Calculated properties

## K$_{2}$Ni$_{9}$B$_{6}$ in R$\bar{3}$c
r2SCAN meta-GGA results
modulus of rigidity (G): 45 GPa
modulus of elasticity: 123 GPa

## CaAl2Si2-type BaMg$_{2}$As$_{2}$ in P$\bar{3}$m1
r2SCAN meta-GGA results
modulus of rigidity (G): 37 GPa
modulus of elasticity: 88 GPa

## ZnTa$_{2}$O$_{6}$ in P321
r2SCAN meta-GGA results
modulus of rigidity (G): 60 GPa
modulus of elasticity: 161 GPa

## CaCu(PO$_{4}$)(OH) in P2$_{1}$2$_{1}$2$_{1}$
r2SCAN meta-GGA results
modulus of rigidity (G): 47 GPa
modulus of elasticity: 121 GPa

## BaCr$_{10}$O$_{15}$ in Cmce
r²SCAN+U results
modulus of rigidity (G): 88 GPa
modulus of elasticity: 226 GPa

## K2PbZnO4 in Pc
r2SCAN meta-GGA results
modulus of rigidity (G): 22 GPa
modulus of elasticity: 57 GPa

## Ba$_{2}$UO$_{5}$ in Pnma
r2SCAN meta-GGA results
modulus of rigidity (G): 37 GPa
modulus of elasticity: 93 GPa

## UO$_{2}$(SeO$_{3}$) in P2$_{1}$/m
r²SCAN+D4 results
modulus of rigidity (G): 24 GPa
modulus of elasticity: 57 GPa

## Gd$_{2}$O$_{3}$ in P6$_{3}$mc
r2SCAN meta-GGA results
modulus of rigidity (G): 34 GPa
modulus of elasticity: 94 GPa
experiment: Gd2O3 (C2/m): shear modulus = 58.8 GPa (polycrystal, room-temperature moduli extrapolated linearly to zero porosity); Gd2O3 (phase not stated): Young's modulus = 124 GPa (ceramic, containing about 2% Tb, sintered at 1500 C)

## TaNCl$_{2}$ in C2/m
r²SCAN+rVV10 results
modulus of rigidity (G): 21 GPa
modulus of elasticity: 51 GPa

## HfZrNi$_{2}$ in Amm2
r2SCAN meta-GGA results
modulus of rigidity (G): 40 GPa
modulus of elasticity: 111 GPa

## CaFeTiSb$_{2}$(PO$_{4}$)$_{6}$ in R3
r²SCAN+U results
modulus of rigidity (G): 48 GPa
modulus of elasticity: 116 GPa